With RPA@r2SCAN, we obtain for Rb2PbBr4 in No. 12 a formation energy per atom of -1.67 eV/atom.
With EAM (force field), we obtain for TiAl2 in Cmmm (+1.5% biaxial strain in the (100) plane) a volume per atom of 17.4 Å3/atom. Experiment gives unstrained TiAl2 (Cmmm) a volume of 16.09 Å³/atom (diffraction).
With r²SCAN, we obtain for MnFe4Pt3Ni4 in No. 47 a cell parameter a of 3.641 Å, a lattice parameter b of 3.728 Å, a lattice parameter c of 11.25 Å, a D_calc of 11.95 g/cm^3 and a mean NN distance of 2.574 Å.
With optB88-vdW, we obtain for Zr3NiLiCuAl3 in No. 190 a computed bandgap energy of 0.00 eV.
With PBEsol, we obtain for PtNi9 in No. 187 (moments aligned ferromagnetically) a magnetic moment of 0.60 Bohr magnetons per atom.
Calculations on Ag9Cu in C2/m with r²SCAN yield a smallest first-neighbour distance of silver of 2.771 Å and a maximum first-shell bond length around silver of 3.018 Å.
With HSE06, we obtain for Li2SnTe3 in No. 44 a D_calc of 4.397 g/cm^3, a mean NN distance of 2.731 Å, a cell parameter a of 4.450 Å, a lattice parameter b of 13.52 Å, a lattice parameter c of 6.467 Å and an average of the 4 shortest interatomic distances from the Sn site of 2.777 Å.
Calculations on Li2HgSiS3Se in No. 8 (Cm configuration, 50% heteroatomic pairs) with vdW-DF-C09 (remark: doubtful: it includes the strain energy of another functional's geometry) yield an energy per atom referenced to the Cm-ordered phase with 67% unlike pairs of 12.66 meV atom⁻¹.